Simulation summary

[LDA] WTe3Se8 [R-3m]: calculated electronic band gap = 0.00 eV
[r2SCAN] rhombohedral barium titanate: lowest Γ-point phonon frequency excluding acoustic modes (imaginary reported as negative) = 171.1 cm⁻¹, directionally averaged lattice thermal conductivity κL at 300 K = 7.418 W/m-K, phonon thermal conductivity κph in the plane normal to c at 300 K = 7.589 W/m-K, c-axis lattice thermal conductivity at 300 K = 7.074 W/m-K, isotropic average of the lattice thermal conductivity tensor at 300 K in the absence of isotopic disorder = 7.449 W/m-K; vs observed: BaTiO3 (P4mm): thermal conductivity 3 W/(m K) (ceramic), thermal conductivity 3.9 W/(m K) (single crystal, in the basal plane, 295 K, frequency-domain thermoreflectance), thermal conductivity 2.6 W/(m K) (single crystal, along c, 295 K, frequency-domain thermoreflectance)
[LDA] Zn2Mg2S3Se [P3m1], uniaxial strain ∥ [11-20]: -1%: mean atomic volume = 21.0 Å³/atom
[MACE-MPA-0 (machine-learned potential)] AlCo2Si [Fm-3m], +1.6% biaxial strain parallel to (110), zero out-of-plane strain: lowest Γ-point phonon frequency excluding acoustic modes (imaginary reported as negative) = 202.8 cm⁻¹
[CAM-B3LYP] HfSeS [P3m1], (3+3) SL (remark: doubtful: differences from other cells or methods may come from unequal k-meshes, smearings or other settings): calculated electronic band gap = 3.70 eV
[PET-MAD-S 1.6 (machine-learned potential)] KScPo2 [P63/mmc] (remark: without LO-TO splitting): highest optical phonon frequency at Γ = 228 cm⁻¹
[PBEsol] InAgTi2 [P4/mmm] (remark: without LO-TO splitting): highest optical phonon frequency at Γ = 251 cm⁻¹
[PET-OMat-S (machine-learned potential)] In4Cu2SbPSe4 [C222]: B0 = 50 GPa
[HSE06] TcRb2CsO4 [I-4]: mean atomic volume = 23.1 Å³/atom
[PBEsol] ordered Hf0.75Zr0.25O2 [P-4m2], (100)-plane biaxial strain: -0.75%: ΔE vs. the undeformed cell = 1.190 meV per atom, average in-plane stress (tensile positive) = -2.350 GPa
[HSE06] iron dinitride (FeN2) [Pnnm]: density of electronic states g(E) within roughly 0.4 eV on either side of the Fermi level = 0.177 states/eV per atom, highest spin magnetic moment among all atomic sites = 0.004 μB
[HSE06] Mg3BeSTe3 [R3m] (remark: without LO-TO splitting): highest optical phonon frequency at Γ = 428 cm⁻¹